Calculated properties

tetragonal Sr₂Rh₄NiP₃ in P4̄m2, under biaxial strain of +2% in the (100) plane
functional: DFT (PBEsol)
lattice constant c: 9.828 Å
volumetric mass density: 7.377 g/cm3
mean nearest-neighbor separation: 2.518 Å
shortest Rh–X distance (X in the first shell): 2.347 Å
longest Rh–neighbour distance in the first coordination sphere: 2.494 Å
strain perpendicular to the (100) plane: -2.308 %

Au2CdSiS2Se2 in Fmm2
functional: DFT (PBEsol)
remark: doubtful
lattice constant c: 11.22 Å

tetragonal YZnSn₂ in P4/nmm, +2.4% uniaxial deformation along [100]
functional: DFT (r2SCAN)
lattice constant c: 9.816 Å
volumetric mass density: 6.922 g/cm3
mean nearest-neighbor separation: 2.957 Å
shortest Zn–X distance (X in the first shell): 2.781 Å
longest Zn–neighbour distance in the first coordination sphere: 3.308 Å
average strain perpendicular to the loading direction: -0.684 %

tetragonal Hf₂Zr₂O in P4/mmm
functional: DFT (r2SCAN)
remark: doubtful: two programs disagree under PBEsol
lattice constant c: 4.423 Å

rhombohedral Sc₄Pd₂AgIn in R3̄m, under biaxial strain of +1% in the (112̄0) plane
functional: DFT (r2SCAN)
lattice constant c: 23.80 Å
volumetric mass density: 6.478 g/cm3
mean nearest-neighbor separation: 2.892 Å
shortest Sc–X distance (X in the first shell): 2.868 Å
longest Sc–neighbour distance in the first coordination sphere: 3.387 Å
strain perpendicular to the (112̄0) plane: -1.064 %

Ni3C in P6322, +2.25% biaxial strain in the (10-10) plane
functional: DFT (r2SCAN)
lattice constant c: 4.375 Å
volumetric mass density: 8.008 g/cm3
mean nearest-neighbor separation: 1.875 Å
shortest C–X distance (X in the first shell): 1.874 Å
longest C–neighbour distance in the first coordination sphere: 1.894 Å
strain perpendicular to the (101̄0) plane: -2.371 %
measured: unstrained Ni3C (R-3c): density 7.957 g/cm³ (298 K)

rhombohedral NaCa₃Ta₄N₈ in R3̄m, +1.5% uniaxial deformation along [112̄0]
functional: DFT (r2SCAN)
lattice constant c: 16.70 Å
volumetric mass density: 8.402 g/cm3
mean nearest-neighbor separation: 2.223 Å
shortest Na–X distance (X in the first shell): 2.449 Å
longest Na–neighbour distance in the first coordination sphere: 2.463 Å
average strain perpendicular to the loading direction: -0.293 %

rhombohedral Y₃Sc₃Al₂N₈ in R3m, +0.75% uniaxial deformation along [11̄00]
functional: hybrid DFT (HSE06)
lattice constant c: 62.55 Å
volumetric mass density: 5.013 g/cm3
mean nearest-neighbor separation: 2.245 Å
shortest N–X distance (X in the first shell): 2.158 Å
longest N–neighbour distance in the first coordination sphere: 2.369 Å
average strain perpendicular to the loading direction: -0.192 %

tetragonal Sr₄Sn₃O₁₀ in I4/mmm, under biaxial strain of +2.4% in the (100) plane
functional: DFT (r2SCAN)
lattice constant c: 29.53 Å
volumetric mass density: 5.817 g/cm3
mean nearest-neighbor separation: 2.198 Å
shortest O–X distance (X in the first shell): 2.010 Å
longest O–neighbour distance in the first coordination sphere: 2.090 Å
strain perpendicular to the (100) plane: -1.196 %

Co2TaSi2 in I4/mmm, +2.4% biaxial strain in the (100) plane
functional: DFT (r2SCAN)
lattice constant c: 9.897 Å
volumetric mass density: 9.213 g/cm3
mean nearest-neighbor separation: 2.329 Å
shortest Ta–X distance (X in the first shell): 2.800 Å
longest Ta–neighbour distance in the first coordination sphere: 3.112 Å
strain perpendicular to the (100) plane: -2.067 %

tetragonal TaW₇ in P4/mmm, under biaxial strain of +1% in the (100) plane
functional: DFT (r2SCAN)
lattice constant c: 6.438 Å
volumetric mass density: 18.62 g/cm3
mean nearest-neighbor separation: 2.749 Å
shortest Ta–X distance (X in the first shell): 2.764 Å
longest Ta–neighbour distance in the first coordination sphere: 2.796 Å
strain perpendicular to the (100) plane: -0.807 %

tetragonal Ba₅AuZn₄ in P4/mmm, -1.5% uniaxial deformation along [100]
functional: DFT (r2SCAN)
lattice constant c: 20.62 Å
volumetric mass density: 5.735 g/cm3
mean nearest-neighbor separation: 3.491 Å
shortest Au–X distance (X in the first shell): 3.460 Å
longest Au–neighbour distance in the first coordination sphere: 3.460 Å
average strain perpendicular to the loading direction: 0.372 %

PbSnO3 in R-3
functional: DFT (PBEsol)
remark: doubtful
lattice constant c: 19.02 Å
⟨d⟩ from the Pb site to its 6 NNs: 2.864 Å

tetragonal NiPt₆In in P4/mmm, under biaxial strain of -1% in the (100) plane
functional: DFT (r2SCAN)
lattice constant c: 7.770 Å
volumetric mass density: 18.43 g/cm3
mean nearest-neighbor separation: 2.714 Å
shortest In–X distance (X in the first shell): 2.792 Å
longest In–neighbour distance in the first coordination sphere: 2.847 Å
strain perpendicular to the (100) plane: 1.373 %

WAl5 in R32, +2% biaxial strain in the (10-10) plane
functional: DFT (r2SCAN)
lattice constant c: 13.39 Å
volumetric mass density: 5.668 g/cm3
mean nearest-neighbor separation: 2.745 Å
shortest W–X distance (X in the first shell): 2.752 Å
longest W–neighbour distance in the first coordination sphere: 2.867 Å
strain perpendicular to the (101̄0) plane: -1.044 %
measured: unstrained WAl5 (δ, hexagonal, P63): density 5.71 g/cm³ (X-ray)

tetragonal Ca₃Cu₂O₄Cl₂ in I4/mmm, under biaxial strain of +1% in the (100) plane
functional: DFT (r2SCAN)
lattice constant c: 21.65 Å
volumetric mass density: 3.946 g/cm3
mean nearest-neighbor separation: 2.234 Å
shortest O–X distance (X in the first shell): 1.914 Å
longest O–neighbour distance in the first coordination sphere: 1.944 Å
strain perpendicular to the (100) plane: -0.593 %
measured: unstrained Ca3Cu2O4Cl2 (I4/mmm): c = 21.349 Å (powder)

tetragonal CuRuNb₂ in P4/mmm
functional: DFT (r2SCAN)
remark: doubtful
lattice constant c: 17.44 Å

hcp argon
functional: HSE06+D3
remark: doubtful: two programs disagree under rVV10
lattice constant c: 6.398 Å
measured: a = 3.76, c = 6.141 Å (hcp, below -189.40 C)

tetragonal RuNiAl₂ in P4/mmm, under biaxial strain of +2% in the (100) plane
functional: DFT (r2SCAN)
lattice constant c: 3.072 Å
volumetric mass density: 6.912 g/cm3
mean nearest-neighbor separation: 2.531 Å
shortest Ni–X distance (X in the first shell): 2.531 Å
longest Ni–neighbour distance in the first coordination sphere: 2.584 Å
strain perpendicular to the (100) plane: -1.255 %

trigonal La₃YLu₂O₉ in P3m1, under biaxial strain of -2% in the (101̄0) plane
functional: DFT (r2SCAN)
lattice constant c: 17.46 Å
volumetric mass density: 7.612 g/cm3
mean nearest-neighbor separation: 2.299 Å
shortest Lu–X distance (X in the first shell): 2.154 Å
longest Lu–neighbour distance in the first coordination sphere: 2.249 Å
strain perpendicular to the (101̄0) plane: 3.041 %

rhombohedral As₂SSe₂ in R3̄m, -1.2% uniaxial deformation along [112̄0]
functional: HSE06+D3
lattice constant c: 27.96 Å
volumetric mass density: 5.188 g/cm3
mean nearest-neighbor separation: 2.593 Å
shortest Se–X distance (X in the first shell): 2.573 Å
longest Se–neighbour distance in the first coordination sphere: 2.586 Å
average strain perpendicular to the loading direction: 0.325 %

hexagonal TaC (tantalum carbide) in P6̄2m, under biaxial strain of -3% in the (101̄0) plane
functional: DFT (r2SCAN)
lattice constant c: 2.911 Å
volumetric mass density: 13.41 g/cm3
mean nearest-neighbor separation: 2.140 Å
shortest C–X distance (X in the first shell): 2.117 Å
longest C–neighbour distance in the first coordination sphere: 2.216 Å
strain perpendicular to the (101̄0) plane: 4.323 %
measured: unstrained TaC (cubic, Fm-3m): density 14.5 g/cm³ (293 K)

tetragonal ZrS (zirconium monosulfide) in P4/nmm, +2% uniaxial deformation along [100]
functional: DFT (r2SCAN)
lattice constant c: 5.551 Å
volumetric mass density: 5.665 g/cm3
mean nearest-neighbor separation: 2.628 Å
shortest Zr–X distance (X in the first shell): 2.628 Å
longest Zr–neighbour distance in the first coordination sphere: 2.865 Å
average strain perpendicular to the loading direction: -0.794 %
measured: unstrained ZrS (tetragonal, P4/nmm): a = 3.55, c = 6.31 Å

Ba2IrCuO6 in I4/m, +1% biaxial strain in the (100) plane
functional: DFT (PBEsol)
lattice constant c: 8.767 Å
volumetric mass density: 7.829 g/cm3
mean nearest-neighbor separation: 2.111 Å
shortest Ba–X distance (X in the first shell): 2.744 Å
longest Ba–neighbour distance in the first coordination sphere: 3.125 Å
strain perpendicular to the (100) plane: -0.461 %

tetragonal Sn₄PbSe₅ in I4/m, -1.2% uniaxial deformation along [100]
functional: DFT (r2SCAN)
lattice constant c: 6.056 Å
volumetric mass density: 6.488 g/cm3
mean nearest-neighbor separation: 2.982 Å
shortest Sn–X distance (X in the first shell): 2.961 Å
longest Sn–neighbour distance in the first coordination sphere: 3.034 Å
average strain perpendicular to the loading direction: 0.247 %

scheelite-type yttrium orthovanadate, under biaxial strain of +2.4% in the (100) plane
functional: hybrid DFT (HSE06)
lattice constant c: 11.47 Å
volumetric mass density: 4.681 g/cm3
mean nearest-neighbor separation: 1.821 Å
shortest Y–X distance (X in the first shell): 2.352 Å
longest Y–neighbour distance in the first coordination sphere: 2.456 Å
strain perpendicular to the (100) plane: -2.217 %
measured: unstrained YVO4 (I41/a): a = 5.04, c = 11.24 Å (powder, X-ray diffraction); unstrained YVO4 (I41/amd): density 4.22 g/cm³ (298 K)

tetragonal La₂Pd₄Al₃Si in P4̄m2, under biaxial strain of +1.6% in the (100) plane
functional: DFT (r2SCAN)
lattice constant c: 10.24 Å
volumetric mass density: 6.852 g/cm3
mean nearest-neighbor separation: 2.670 Å
shortest Pd–X distance (X in the first shell): 2.501 Å
longest Pd–neighbour distance in the first coordination sphere: 2.593 Å
strain perpendicular to the (100) plane: -1.513 %

rhombohedral PdZrF₆ in R3̄, under 6 GPa
functional: DFT (r2SCAN)
remark: doubtful: two programs disagree under PBEsol
lattice constant c: 14.69 Å

tetragonal TiAu₄ in I4/m, -3% uniaxial deformation along [110]
functional: DFT (r2SCAN)
lattice constant c: 4.073 Å
volumetric mass density: 16.47 g/cm3
mean nearest-neighbor separation: 2.814 Å
shortest Au–X distance (X in the first shell): 2.802 Å
longest Au–neighbour distance in the first coordination sphere: 3.023 Å
average strain perpendicular to the loading direction: 1.237 %
measured: unstrained TiAu4 (tI10, I4/m): a = 6.485, c = 4.002 Å

tetragonal Ni₂Al₃ in I4/mmm, +1.2% uniaxial deformation along [100]
functional: DFT (r2SCAN)
lattice constant c: 14.10 Å
volumetric mass density: 5.287 g/cm3
mean nearest-neighbor separation: 2.460 Å
shortest Al–X distance (X in the first shell): 2.437 Å
longest Al–neighbour distance in the first coordination sphere: 3.001 Å
average strain perpendicular to the loading direction: -0.507 %
measured: unstrained Ni2Al3 (P-3m1): density 4.787 g/cm³ (X-ray)

Ti3ZrS8 in R-3m
functional: r2SCAN+D3(BJ)
remark: doubtful
lattice constant c: 17.69 Å

Al7P4Sb3 in R3, -3% biaxial strain in the (11-20) plane
functional: hybrid DFT (HSE06)
lattice constant c: 9.676 Å
volumetric mass density: 3.513 g/cm3
mean nearest-neighbor separation: 2.400 Å
shortest Sb–X distance (X in the first shell): 2.588 Å
longest Sb–neighbour distance in the first coordination sphere: 2.638 Å
strain perpendicular to the (112̄0) plane: 2.096 %